Computed values

optB88-vdW gives the neutral P vacancy (site 3 of 7) in Al2Ga5P7 (space group R3m, rhombohedral) (vs. pure elements, 42 atoms/cell) (remark: doubtful: it includes the strain energy of another functional's geometry) a ΔE_f of 3.0 eV.

MACE-MPA-0 (machine-learned potential) gives WVGeSi3 (space group P4mm, tetragonal) (remark: without LO-TO splitting) an ω_max(Γ) of 407 cm^-1.

r2SCAN meta-GGA gives In2AgAsS2 (space group I-4m2, tetragonal) a calculated widest band gap in the vicinity of the Fermi level of 0.247 eV and a calculated energy gap between occupied and unoccupied states of 0.247 eV.

DFT (PBEsol) gives the (11-20) surface of UV2O6 (space group P-31m) (7.4 Å film) a total magnetic moment per atom of 0.4 μ_B/atom.

HSE06 hybrid DFT predicts that Sn6Cu3Co (space group P21/c, monoclinic) (remark: doubtful: it includes the strain energy of another functional's geometry) has an enthalpy of formation of 0.1 eV/atom.

HSE06 hybrid DFT gives neutral Ga on the Al site (3-fold site) in Al2Ga5N5P2 (space group P1, triclinic) (cell size N_atoms = 28) a calculated widest band gap in the vicinity of the Fermi level of 0.924 eV and a calculated energy gap between occupied and unoccupied states of 0.924 eV.

DD-PBE0 predicts that Re on the vanadium site (5-fold site) in V2O5 (space group P-1, triclinic) (1 out of 8) (remark: doubtful) has a calculated widest band gap in the vicinity of the Fermi level of 1.270 eV. Experimentally, undoped V2O5 (orthorhombic alpha-V2O5, Pmmn) has an optical gap of 2.47 eV (powder, UV-Vis absorption).

r2SCAN meta-GGA gives BaZnO2 (space group P3121) an elastic stiffness coefficient c44 of 42.29 GPa, a Poisson's ratio (Hill) of 0.327, a longitudinal wave velocity of the polycrystalline aggregate of 4.941 km/s, an isotropic aggregate V_S of 2.505 km/s and a θ_D from elastic constants of 326.4 K.

r²SCAN+D3(BJ) gives CdAg2P2S6 (space group C2/c, monoclinic) a CBM effective mass of 0.29 m0.

DFT (PBEsol) gives Lu on the Nb site in A15 IrNb3 (8.33% Lu doping) an electronic density of states near the Fermi level (within about 0.4 eV) of 0.707 states/eV per atom.

DFT (PBEsol) gives the (10-11) surface of Ba2SrSb2 (space group P-3m1) (12.3 Å film) an E_surf of 0.4 J/m2.

HSE06 hybrid DFT gives a (10-10) slab of Au4Y2Mg3 (~8 Å thick, indexed on the ordered crystal's axes, outermost Au replaced by Pd) a calculated bandgap of 0.0 eV.

r2SCAN meta-GGA predicts that Al4Cu2Ag (space group R-3m, rhombohedral) has an electronic density of states near the Fermi level (within about 0.2 eV) of 0.266 states/eV per atom.

vdW-DF-cx gives Sn on the Mg site in AlB2-type MgB2 (1 out of 24) an electronic density of states near the Fermi level (within about 0.4 eV) of 0.221 states/eV per atom.

HSE12+SOC gives HfNbTa2C4 (space group P-1) an electronic density of states near the Fermi level (within about 0.4 eV) of 0.240 states/eV per atom.

HSE06 hybrid DFT gives BeCs4P2 (space group R-3m, rhombohedral) a volume of 41 Å3/atom.

HSE06 hybrid DFT predicts that In3Te (space group Pnma, orthorhombic) (remark: doubtful: it includes the strain energy of another functional's geometry) has an enthalpy of formation of -0.1 eV/atom.

GW (G0W0@HSE06) gives Li2PdZnO4 (space group P2/m) a calculated bandgap of 2.7 eV.

DFT (PBEsol) predicts that NbAu2Ag (space group R3m) has an electronic density of states near the Fermi level (within about 0.2 eV) of 0.631 states/eV per atom, an avg. Fermi velocity v_F of 5.170 10⁵ m/s, a Hill shear modulus of 18.92 GPa, an isotropic Young's modulus in the Voigt–Reuss–Hill (VRH) scheme of 54.58 GPa, an elastic stiffness coefficient c11 of 175.9 GPa and an elastic stiffness coefficient c12 of 165.2 GPa.

DFT (PBEsol) gives Ti4MoBi (space group C2/m) an electronic density of states near the Fermi level (within about 0.4 eV) of 0.894 states/eV per atom.

HISS predicts that the Bi4SnSc5(001) surface (space group I4/m, tetragonal) (film 8.9 angstroms in thickness) has a vacuum work function of 4.7 eV.

SevenNet-l3i5 (machine-learned potential) gives Y8FeSb3Te2Se2 (space group C2/m) a Hill shear modulus of 24.13 GPa, an isotropic Young's modulus in the Voigt–Reuss–Hill (VRH) scheme of 63.08 GPa, a maximum zone-centre vibrational frequency of the computational cell of 173.4 cm^-1, a mixing enthalpy with respect to R-3m Y8FeSb3Te4 and R-3m Y8FeSb3Se4 of -14.76 meV per atom, a Poisson's ratio (Hill) of 0.307 and a longitudinal wave velocity of the polycrystalline aggregate of 3.906 km/s.

HSE06 hybrid DFT gives the neutral In vacancy in InZnCoZr (space group F-43m, cubic) (cell size N_atoms = 32) an electronic density of states near the Fermi level (within about 0.4 eV) of 0.611 states/eV per atom.

r²SCAN0 predicts that AlGaSbAs (space group P1, triclinic) (remark: doubtful) has an E_onset (α = 10 μm⁻¹) of 2.935 eV, a reflectance R at λ = 589 nm of 31.81 %, a refractive index at 589 nm of 3.583, an absorption index k at 589 nm of 0.110, a refractive index at 193 nm of 1.734 and an absorption index k at 193 nm of 3.299.

PET-OMat-S (machine-learned potential) gives AlGa2InAs4 (space group C2, monoclinic) a mixing enthalpy with respect to I-42m In3AlAs4 and I-42m Ga3AlAs4 of 7.579 meV per atom.

HSE06 hybrid DFT predicts that DyNaSe2 (space group R-3m, rhombohedral) (remark: doubtful: the run may have ended in a false, metastable or unconverged electronic or spin state) has an electronic density of states near the Fermi level (within about 0.2 eV) of 0.686 states/eV per atom and a spin polarization around the Fermi energy of -100 %.

HSE06 hybrid DFT predicts that the (110) surface of NbFeIrAl (space group F-43m) (4.3 Å film) (remark: doubtful: it includes the strain energy of another functional's geometry) has an E_surf of 1.9 J/m2.

HSE06 hybrid DFT gives the (10-10) surface of MgScGa (space group P-62m) (6.0 Å film) a calculated bandgap of 0.0 eV.

OFR2 predicts that SnGa5P2As2Sb2 (space group Cm, monoclinic) (widely separated impurity pair) (remark: doubtful: it includes the strain energy of another functional's geometry) has a pair association energy (negative favors association) of -0.201 eV.

HSE06 hybrid DFT predicts that CoCaTeO5 (space group C2/c, monoclinic) has a calculated bandgap of 2.7 eV.

r2SCAN meta-GGA gives Al4Ni5Zr (space group P4/mmm, tetragonal) an enthalpy of formation of -0.6 eV/atom.

PET-OMat-S (machine-learned potential) predicts that the Nb2O3(10-11) surface (space group R-3, rhombohedral) (film 12.5 angstroms in thickness) has an E_surf of 0.9 J/m2.